{"formula": "Sb3AsS3", "sg": "P21/m", "xc": "WC", "theoretical Eg [eV]": 0.00}
{"formula": "SnGeSe2", "sg": "C2/m", "case": "+2% uniaxial strain along [0001]", "xc": "TM", "theoretical Eg [eV]": 0.00}
{"formula": "Cu3TaS3Te", "sg": "R3m", "case": "under uniaxial strain of +2% in the [1-100] direction", "xc": "SCAN+rVV10", "hole effective mass (harmonic mean over directions) [m0]": 0.656}
{"formula": "Sc2C", "sg": "P-3m1", "case": "-1.5% isotropic strain within the (0001) plane", "xc": "rVV10", "D(E) averaged from about 0.2 eV below to about 0.2 eV above EF [states/eV per atom]": 0.847, "⟨vF⟩ [10⁵ m/s]": 2.006, "elastic strain energy [meV/atom]": 6.252, "mean in-plane normal stress in the tension-positive convention [GPa]": -3.817}
{"formula": "Gd2CuO4", "sg": "I4/mmm", "case": "at 8 GPa", "observed": "Gd2CuO4 (I4/mmm) at ambient pressure: band gap = 1.41 eV (powder, diffuse reflectance)", "xc": "DFT (PBEsol)", "theoretical Eg [eV]": 0.00}
{"formula": "K2NaNF6", "sg": "Fm-3m", "xc": "RPA@r²SCAN", "formation energy [eV per atom]": -1.60}
{"formula": "Ti4CuNi", "sg": "P4/mmm", "case": "at 4 GPa", "xc": "hybrid DFT (HSE06)", "D(E) averaged from about 0.2 eV below to about 0.2 eV above EF [states/eV per atom]": 0.467}
{"formula": "LaPdPb2", "sg": "Cmcm", "xc": "HSE12+SOC", "mean atomic volume [Å3/atom]": 26.8}
{"formula": "Zr4CrN5", "sg": "R-3m", "case": "uniaxial [0001] strain of +3.6%, laterally clamped", "xc": "DFT (PBEsol)", "theoretical Eg [eV]": 0.00}
{"formula": "WMoO6", "case": "sheet, +1.6% biaxial strain in its plane", "xc": "TASK", "conduction-band effective mass [m0]": 0.70}
{"formula": "FeCo2Ni9", "sg": "P4/mmm", "case": "at 2 GPa", "xc": "DFT (r2SCAN)", "theoretical Eg [eV]": 0.00}
{"formula": "Li2NiO2", "sg": "P-3m1", "case": "magnetic moments in a 120° spiral", "xc": "hybrid DFT (HSE06)", "largest atomic spin magnetic moment [μB]": 1.696, "ΔE with respect to the FM-start solution [meV per Ni atom]": 16.26}
{"formula": "TiNi2Ga", "sg": "P4/mmm", "observed": "TiNi2Ga (Fm-3m): formation enthalpy = -170 kJ/mol (give or take 0.023, by high-temperature direct reaction calorimetry)", "xc": "RPA@r²SCAN", "formation energy [eV per atom]": -0.42}
{"formula": "CaCuAs", "sg": "I41md", "xc": "DFT (PBEsol)", "mean atomic volume [Å3/atom]": 19.7}
{"formula": "TiFeCoIn", "sg": "F-43m", "xc": "DFT (PBEsol)", "mean atomic volume [Å3/atom]": 13.3}
{"formula": "Y5N", "sg": "R-3m", "xc": "DFT (r2SCAN)", "mean atomic volume [Å3/atom]": 26.9}
{"formula": "CaLaZn", "sg": "I4mm", "case": "+0.8% uniaxial strain along [100]", "xc": "vdW-DF-C09", "mean atomic volume [Å3/atom]": 28.6}
{"formula": "U2NiZnSn2", "sg": "P-6m2", "xc": "vdW-DF-cx", "net spin moment [μ_B/atom]": 0.77}
{"formula": "Mg2GdAg", "sg": "I4/mmm", "xc": "LDA (VWN)", "net spin moment [μ_B/atom]": 0.00}
{"formula": "Ba2Au4Zn3Ga", "sg": "P-4m2", "case": "+4.5% isotropic strain within the (001) plane", "xc": "DFT (r2SCAN)", "lattice parameter a [angstrom]": 4.955, "lattice parameter c [angstrom]": 9.608, "theoretical density [g/cm^3]": 9.349, "mean NN distance [angstrom]": 2.818, "min. Ba–1NN distance [angstrom]": 3.408, "maximum first-shell Ba–neighbour separation r_max [angstrom]": 3.770}
{"formula": "TaSnSe2", "sg": "P63/mmc", "xc": "DFT (PBEsol)", "mean atomic volume [Å3/atom]": 22.8}
{"formula": "Ge2SSe3", "sg": "Pm", "xc": "DFT (LDA)", "remark": "doubtful: it includes the strain energy of another functional's geometry", "formation energy [eV per atom]": -0.19}
{"formula": "NaHgF3", "sg": "R3c", "xc": "PET-MAD-S 1.6 (machine-learned potential)", "mean atomic volume [Å3/atom]": 14.6}
{"formula": "MgZn2HgTe4", "sg": "I-4", "xc": "TM", "theoretical direct gap Eg,dir [eV]": 1.100}
{"formula": "Mg4PdCu2", "sg": "R-3m", "xc": "DFT (r2SCAN)", "C33 [GPa]": 100.7, "C44 [GPa]": 34.31, "ν_VRH": 0.294, "longitudinal acoustic velocity (polycrystalline average) [km s⁻¹]": 4.874, "shear sound speed (polycrystalline) [km s⁻¹]": 2.632, "Debye temperature from elastic constants [K]": 338.8}
{"formula": "C10H2Cl2O2S2", "sg": "C2/c", "xc": "DD-r²SCANH", "theoretical Eg [eV]": 2.44}
{"formula": "TaNb3AsP3", "sg": "Cm", "case": "-1.5% isotropic strain within the (001) plane", "xc": "DFT (r2SCAN)", "mean atomic volume [Å3/atom]": 16.0}
{"formula": "Hg2SnS2Te", "sg": "I4/mmm", "xc": "PET-MAD-S 1.6 (machine-learned potential)", "softest optical mode frequency at q = 0 (negative if unstable) [cm⁻¹]": -72.31}
{"formula": "SnS2", "case": "sheet", "xc": "DFT (r2SCAN)", "remark": "without LO-TO splitting", "maximum zone-center phonon frequency (no LO-TO splitting) [cm⁻¹]": 362}
{"formula": "Pb4S3Te", "sg": "C2/c", "xc": "DFT (PBEsol)", "formation energy [eV per atom]": -0.48}
{"formula": "C4H12AuN2O6", "sg": "C2/c", "xc": "HSE06+D3(BJ)", "formation energy [eV per atom]": -0.57}
{"formula": "Ba2LaSbO6", "sg": "Fm-3m", "case": "in the unit cell of Ba2TbSbO6", "xc": "DFT (PBEsol)", "mean NN distance [angstrom]": 2.194, "⟨dNN⟩ (La site, 6-fold coordination) [angstrom]": 2.257}